MACE-MPA-0+D3(BJ) (machine-learned potential) gives monoclinic InAlO3 (C2/m, #12) (remark: without LO-TO splitting) a highest Γ-point phonon frequency of 761 cm⁻¹.
PBE gives Ba2SnTiO6 (Fm-3m) (remark: without LO-TO splitting) a highest Γ-point phonon frequency of 716 cm⁻¹.
MACE-MPA-0 (machine-learned potential) gives tetragonal Ba3Sr2Bi3 (P-4m2, #115) (remark: without LO-TO splitting) a highest Γ-point phonon frequency of 106 cm⁻¹.
SevenNet-0 (machine-learned potential) gives delafossite YCuO2 (R-3m) (-0.5% uniaxial strain along [0001]) (remark: without LO-TO splitting) a highest Γ-point phonon frequency of 695 cm⁻¹.
non-SCC DFTB+LJ (tight binding) predicts that an isolated sheet of carbon (remark: without LO-TO splitting) has a highest Γ-point phonon frequency of 1758 cm⁻¹.
PBEsol gives a sheet of NbSe2 (on the lattice of MoSe2) (remark: without LO-TO splitting) a highest Γ-point phonon frequency of 325 cm⁻¹.
rev-vdW-DF2 gives tetragonal MgTiSe3 (P4mm, #99) (remark: without LO-TO splitting) a highest Γ-point phonon frequency of 401 cm⁻¹.
PBE predicts that B2NP (P3m1) (remark: without LO-TO splitting) has a highest Γ-point phonon frequency of 953 cm⁻¹.
PBEsol gives 3C-SiC (F-43m) (-2% biaxial strain in the (001) plane) (remark: without LO-TO splitting) a highest Γ-point phonon frequency of 815 cm⁻¹. In the lab, unstrained SiC (3C (zinc blende), F-43m) shows a highest zone-centre phonon of 797.5 cm⁻¹ (292 K, FTIR reflectance).
PBE+D3(BJ) predicts that orthorhombic MgZnO2 (Pmma, #51) ((100) biaxial strain, ε = +2%) (remark: without LO-TO splitting) has a highest Γ-point phonon frequency of 509 cm⁻¹.
PBEsol gives trigonal Mg2ZnO3 (P-3m1, #164) (remark: without LO-TO splitting) a highest Γ-point phonon frequency of 597 cm⁻¹.
LDA gives rock-salt VC (Fm-3m) (at 15 GPa) (remark: without LO-TO splitting) a highest Γ-point phonon frequency of 622 cm⁻¹.
PBE predicts that HfSnSi2O8 (I-4m2) (+4.5% shear strain between [100] and [001]) (remark: without LO-TO splitting) has a highest Γ-point phonon frequency of 983 cm⁻¹.
r2SCAN gives orthorhombic GeSi2N4 (Imma, #74) ((001) biaxial strain, ε = +1.6%) (remark: without LO-TO splitting) a highest Γ-point phonon frequency of 904 cm⁻¹.
EAM (force field) predicts that rhombohedral PtCu4Al2 (R3m, #160) (remark: without LO-TO splitting) has a highest Γ-point phonon frequency of 289 cm⁻¹.
PET-MAD-S 1.6 (machine-learned potential) predicts that HfTiC (R3m) (remark: without LO-TO splitting) has a highest Γ-point phonon frequency of 570 cm⁻¹.
MACE-MPA-0 (machine-learned potential) predicts that monoclinic Ti5CN4 (C2/m, #12) (remark: without LO-TO splitting) has a highest Γ-point phonon frequency of 632 cm⁻¹.
PBE gives wurtzite aluminum antimonide ((10-10) biaxial strain, ε = +2%) (remark: without LO-TO splitting) a highest Γ-point phonon frequency of 301 cm⁻¹. When unstrained AlSb (F-43m) is measured, the highest zone-centre phonon is 319 cm⁻¹ (infrared reststrahlen reflectivity).
PBEsol gives tetragonal CuInSn2P4 (I-4, #82) (remark: without LO-TO splitting) a highest Γ-point phonon frequency of 346 cm⁻¹.
optB88-vdW predicts that hexagonal WMoS2Te2 (P-6m2, #187) (remark: without LO-TO splitting) has a highest Γ-point phonon frequency of 410 cm⁻¹.
PET-OMAD-S (machine-learned potential) predicts that tetragonal CsN2 (I4/mmm, #139) (remark: without LO-TO splitting) has a highest Γ-point phonon frequency of 1928 cm⁻¹.
PET-MAD-S 1.6+D3(BJ) (machine-learned potential) gives tetragonal MgHgS2 (P-4m2, #115) (remark: without LO-TO splitting) a highest Γ-point phonon frequency of 358 cm⁻¹.
PBE predicts that trigonal Ga3PAs2 (P3m1, #156) ((0001) biaxial strain, ε = +1.5%) (remark: without LO-TO splitting) has a highest Γ-point phonon frequency of 338 cm⁻¹.
PBE gives orthorhombic Sr2PdO3 (Immm, #71) ((001) biaxial strain, ε = +1.2%) (remark: without LO-TO splitting) a highest Γ-point phonon frequency of 546 cm⁻¹.
r2SCAN predicts that CuAu-I ordered InGaAs2 (P-4m2, #115) (remark: without LO-TO splitting) has a highest Γ-point phonon frequency of 248 cm⁻¹.
MACE-MPA-0 (machine-learned potential) predicts that tetragonal TaNiAl2 (I4/mmm, #139) (remark: doubtful: it relaxed to a cell whose proportions differ from the given one's by over 8%; without LO-TO splitting) has a highest Γ-point phonon frequency of 296 cm⁻¹.
PBE gives beta′-AgZn (Pm-3m) (remark: without LO-TO splitting) a highest Γ-point phonon frequency of 144 cm⁻¹.
r2SCAN gives C15 ZrMo2 ((001) biaxial strain, ε = +0.8%) (remark: without LO-TO splitting) a highest Γ-point phonon frequency of 318 cm⁻¹.
r2SCAN+D3(BJ)-ATM predicts that monoclinic WMo3S8 (Cm, #8) (+1.5% axial strain in the [001] direction) (remark: without LO-TO splitting) has a highest Γ-point phonon frequency of 470 cm⁻¹.
rev-vdW-DF2 predicts that α′-Ag3In (Pm-3m, #221) (remark: without LO-TO splitting) has a highest Γ-point phonon frequency of 150 cm⁻¹.
PET-OMat-S (machine-learned potential) predicts that fluorite-type cobalt disilicide (Fm-3m, #225) (at 12 GPa) (remark: without LO-TO splitting) has a highest Γ-point phonon frequency of 367 cm⁻¹.
PBE gives WC-type niobium nitride (remark: without LO-TO splitting) a highest Γ-point phonon frequency of 521 cm⁻¹.